monoclinic InAu7O4 (C2/m, No. 12)
functional: GGA-PBE
mean electron effective mass: 0.74 electron masses

orthorhombic VTiO4 (Cmmm, No. 65), lattice parameters set to GeTiO4 values
functional: GGA-PBE
net magnetic moment: 0.2 μB per atom

monoclinic Nd2Ni5B4 (C2/m, No. 12)
functional: GGA-PBE
lattice constant a: 9.791 Å
lattice constant b: 5.100 Å
lattice constant c: 6.776 Å
β of the conventional cell: 125.8 °
experimental value: a = 9.783, b = 5.097 Å (diffraction, on the paper's own axes)

monoclinic RuCoCu4Al6 (P2/m, No. 10)
functional: DFT-LDA
formation energy: -0.2 eV per atom

tetragonal InGa2Al2As5 (I-4m2, No. 119), +1% (001) biaxial strain
functional: PBE+D3(BJ)
hole mass (harmonic mean over directions): 0.119 m_e
energy relative to the unstrained cell: 1.429 meV/atom
mean in-plane stress, positive in tension: 0.963 GPa

monoclinic ordered W0.75Mo0.25Si2 (C2/m, No. 12)
functional: GGA-PBEsol
shortest distance from Mo to its first shell of neighbours: 2.603 Å
longest distance from Mo to its first shell of neighbours: 2.615 Å

monoclinic InSbSeTe2 (C2/m, No. 12)
functional: DFT-LDA
formation energy: -0.3 eV per atom

orthorhombic Pt5PdGe2Si (Amm2, No. 38), +3% uniaxial strain parallel to [010]
functional: PET-OMat-S (machine-learned potential)
volume: 16 Å³ per atom

rhombohedral magnesium tin nitride (R3m, No. 160), P = 10 GPa
functional: GGA-PBE
lattice constant a: 3.357 Å
lattice constant c: 16.51 Å
density: 5.287 g/cm³
mean distance to the nearest neighbour: 2.019 Å
shortest distance from Sn to its first shell of neighbours: 1.984 Å
longest distance from Sn to its first shell of neighbours: 2.113 Å

tetragonal Ba2SrTi3O9 (P4/mmm, No. 123), -1% uniaxial strain parallel to [001]
functional: GGA-PBE
volume: 13 Å³ per atom

orthorhombic CuSnAlAs2 (Pmmm, No. 47)
functional: r²SCAN
volume: 23 Å³ per atom

t-tellurium, uniaxial [11-20] strain of +1.6%, laterally clamped
functional: PET-OMAD-S+D3(BJ) (machine-learned potential)
remark: doubtful: it relaxed to a cell whose proportions differ from the given one's by over 8%
lowest optical phonon at the zone centre (negative if imaginary): 44.81 cm⁻¹

wurtzite cadmium telluride (P63mc, No. 186)
functional: HSEsol
theoretical band gap: 1.4 eV
experimental value: CdTe (wurtzite, P63mc): band gap 1.53 eV (nanostructure, micro-photoluminescence)

monoclinic Cu3V2MnO6 (C2/m, No. 12)
functional: PBE+U
largest spin moment on one atom: 4.130 μB

monoclinic Ga2In2AsSb3 (Pm, No. 6), biaxially strained by -3% in the (100) plane, cell otherwise fixed
functional: GGA-PBEsol
energy relative to the unstrained cell: 23.46 meV/atom
mean in-plane stress, positive in tension: -4.179 GPa

trigonal Bi2Sb4Te9 (P-3m1, No. 164), -1.5% (0001) biaxial strain
functional: PBE+D3
theoretical band gap: 0.3 eV

orthorhombic ordered GaP0.5As0.5 (Pmn21, No. 31)
functional: GFN1-xTB (tight binding)
bulk modulus: 63 GPa

orthorhombic Ti4CN3 (Pmmm, No. 47), -1% (010) biaxial strain
functional: GFN1-xTB (tight binding)
energy relative to the unstrained cell: 2.368 meV/atom
mean in-plane stress, positive in tension: -4.332 GPa

trigonal SnSi5C6 (P3m1, No. 156)
functional: DFT-LDA
volume: 11 Å³ per atom

hexagonal AgSn2 (P6/mmm, No. 191), P = 4 GPa
functional: r²SCAN
volume: 23 Å³ per atom

tetragonal ordered Mg0.8Zn0.2O (I4/m, No. 87), +1% (001) biaxial strain
functional: rigid-ion Morse (force field)
volume: 10 Å³ per atom

B20 manganese monosilicide (P213, No. 198), +1% (001) biaxial strain
functional: GGA-PBEsol
density of states within about 0.2 eV of the Fermi level: 0.668 states/eV per atom
spin polarisation near the Fermi level: -47.92 %
largest spin moment on one atom: 1.032 μB
experimental value: unstrained MnSi (B20, P213): ordered moment 0.4 μB (for Mn, approximate, low-temperature helical phase)

anti-K2NiF4-type Ca4Bi2O, +1.5% uniaxial strain parallel to [001]
functional: GGA-PBEsol
lattice constant a: 4.685 Å
lattice constant c: 16.61 Å
density: 5.415 g/cm³
mean distance to the nearest neighbour: 2.709 Å
shortest distance from Bi to its first shell of neighbours: 3.253 Å
longest distance from Bi to its first shell of neighbours: 3.334 Å
experimental value: unstrained Ca4Bi2O (I4/mmm): a = 4.719 Å

orthorhombic Pt4Co2Ge3 (Amm2, No. 38), -1% (001) biaxial strain
functional: GGA-PBE
theoretical band gap: 0.0 eV